Simulation summary

Formula; Symmetry; System; Functional; Remark; Result; measured
ThIrGa; P-62m, no. 189; -; DFT (r2SCAN); -; volume 21 Å³/atom; -
carbon dioxide; Fd-3m, no. 227; -; PBEsol+D3(BJ); -; volume 10 Å³/atom; CO2 (Pa-3): volume = 14.82 Å³/atom (150 K, diffraction)
MnFePtPd; Cmmm; -; AM05; -; net magnetic moment 1.8 μB/atom; -
YMg3Si2; P6/mmm; at 1 GPa; DFT-PBEsol; -; density of states within about 0.2 eV of the Fermi level 0.452 states/eV per atom; -
ScBN2; P-3m1; -; rev-vdW-DF2; -; "density 3.518 g/cm³; mean distance to the nearest neighbour 1.844 Å; lattice constant a 2.935 Å; lattice constant c 10.61 Å; mean distance from the Sc site to its 3 nearest neighbours 1.929 Å"; -
BiIn; P4/mmm, no. 123; -; PET-OMAD-S (machine-learned potential); -; bulk modulus 47 GPa; -
Si2CGe; P3m1, no. 156; uniaxially strained by -0.75% along [0001]; GFN1-xTB (tight binding); -; volume 16 Å³/atom; -
lanthanum hexaboride; Pm-3m, no. 221; (111) plane strained biaxially by -3%, remaining dimensions unchanged; DFT (r2SCAN); -; "density of states within about 0.2 eV of the Fermi level 0.120 states/eV per atom; energy relative to the unstrained cell 26.84 meV/atom; mean in-plane stress, positive in tension -14.64 GPa"; -
ScHfMo2Ga2; Amm2; +3% uniaxial strain along [010], other dimensions held; DFT-PBEsol; -; "mean distance to the nearest neighbour 2.734 Å; shortest distance from Mo to its first shell of neighbours 2.534 Å; longest distance from Mo to its first shell of neighbours 3.096 Å"; -
CdZnSSe; P3m1; +2.4% uniaxial strain along [0001]; DFT-PBEsol; -; mean electron effective mass 0.08 m_e; -
ordered PdGe0.25Si0.75; R3, no. 146; -; PET-OMat-S (machine-learned potential); without LO-TO splitting; highest zone-center phonon frequency 256 cm-1; -
ordered In0.4Ga0.4Al0.2N; C222_1, no. 20; -; PET-OMAD-S (machine-learned potential); -; "longitudinal speed of sound in a polycrystal 6.541 km/s; transverse speed of sound in a polycrystal 3.500 km/s; elastic Debye temperature 498.6 K"; -
ordered W0.75Mo0.25Se2; P-6m2, no. 187; -0.5% biaxial strain parallel to (0001); GFN1-xTB (tight binding); -; mean electron effective mass 0.86 m_e; -
NiMn; P4/mmm, no. 123; uniaxially strained by +0.75% along [001]; DFT-PBEsol; -; net magnetic moment 0.0 μB/atom; -
γ-titanium aluminide; -; -; vdW-DF-cx; -; "density of states within about 0.2 eV of the Fermi level 0.888 states/eV per atom; mean Fermi velocity 3.746 10⁵ m/s"; -
beta-copper(I) tetraiodomercurate(II); -; -; DFT-PBEsol; -; formation energy -0.4 eV/atom; -
SnPbGe2; P-4m2; -; DFT-PBE; -; lowest optical phonon at the zone centre (negative if imaginary) 35.33 cm⁻¹; -
Sn2CO6; C222, no. 21; -; DFT-PBE; doubtful; hole mass (harmonic mean over directions) 5.294 m_e; -
lead bromide; P4_2/mnm, no. 136; +0.5% biaxial strain parallel to (001); DFT-PBEsol; -; "mean electronic relative permittivity 5.204; long-wavelength refractive index (mean over directions) 2.281"; unstrained PbBr2 (Pnma): refractive index = 2.53 (white light)
Sc2GaAlO6; P-6m2; -3% biaxial strain in the (0001) plane, other dimensions held; DFT-PBEsol; -; mean electron effective mass 0.64 m_e; -
lead telluride; P6_3/mmc, no. 194; -; GFN1-xTB (tight binding); -; lowest optical phonon at the zone centre (negative if imaginary) 58.21 cm⁻¹; -
Sr2RuNbO6; I4/m, no. 87; (001) plane strained biaxially by +1.5%, remaining dimensions unchanged; DFT-PBEsol; -; "mean distance to the nearest neighbour 2.130 Å; shortest distance from Sr to its first shell of neighbours 2.697 Å; longest distance from Sr to its first shell of neighbours 2.948 Å"; -
Gd2Fe12P7; P-6, no. 174; -; PBE+U; -; volume 12 Å³/atom; -
Sr4FeV2O10; I4/mmm, no. 139; -; PBE+U; -; volume 13 Å³/atom; -